DFT results

HSE06+D3 run on tetragonal CHN, at 4 GPa finished: change in volume = -25.84 %
HSE06 run on PbMgSSe (space group P2/m) (remark: doubtful: it includes the strain energy of another functional's geometry) finished: energy of formation = -0.86 eV per atom
BEEF-vdW run on CsRbK₄Cl₆ (space group C2/m) (remark: doubtful) finished: hole mass (harmonic mean over directions) = 1.959 m_e
rVV10 run on MoNbS₄ (space group Amm2) (remark: doubtful) finished: energy relative to the Pmmn order = 5.278 meV/atom
TM run on TiCo₂Si₆ (space group P-3m1), -3% isotropic strain within the (11-20) plane finished: density of states within about 0.2 eV of the Fermi level = 0.355 states/eV per atom
PBEsol run on ordered Zr₀.₅Ti₀.₅O₂ (space group I4₁md) finished: computed smallest direct gap = 2.511 eV [measured: Zr0.5Ti0.5O2 (alloy, Pbcn): band gap = 3.65 eV (diffuse reflectance at room temperature)]
r²SCAN+D3(BJ) run on MoSTe (space group P6₃mc) finished: lattice constant a = 3.346 Å, lattice constant c = 13.08 Å, density = 6.693 g/cm³, mean distance to the nearest neighbour = 2.519 Å
SevenNet-l3i5 (machine-learned potential) run on Re₂IrNi₃Ga₂ (space group P-4m2) (remark: doubtful: it relaxed to a cell whose proportions differ from the given one's by over 8%) finished: shear modulus (Hill average) = 42.94 GPa, Young's modulus (Hill average) = 121.5 GPa, elastic constant C11 = 261.4 GPa, elastic constant C12 = 243.7 GPa, elastic constant C13 = 204.7 GPa, elastic constant C33 = 322.5 GPa
r²SCAN+rVV10 run on SnBr₂ (space group Pnma), -1.5% strain applied along the [001] axis finished: mean electron mass = 0.55 electron masses
r2SCAN run on Cu₂Al₅ (space group I4/mmm), -2.25% isotropic strain within the (100) plane finished: volume = 14.2 Å³ per atom
PBEsol run on NiAgIr₃ (space group Cm) finished: volume = 13.9 Å³ per atom
r2SCAN run on AgCu₆ (space group R-3m) finished: volume = 12.4 Å³ per atom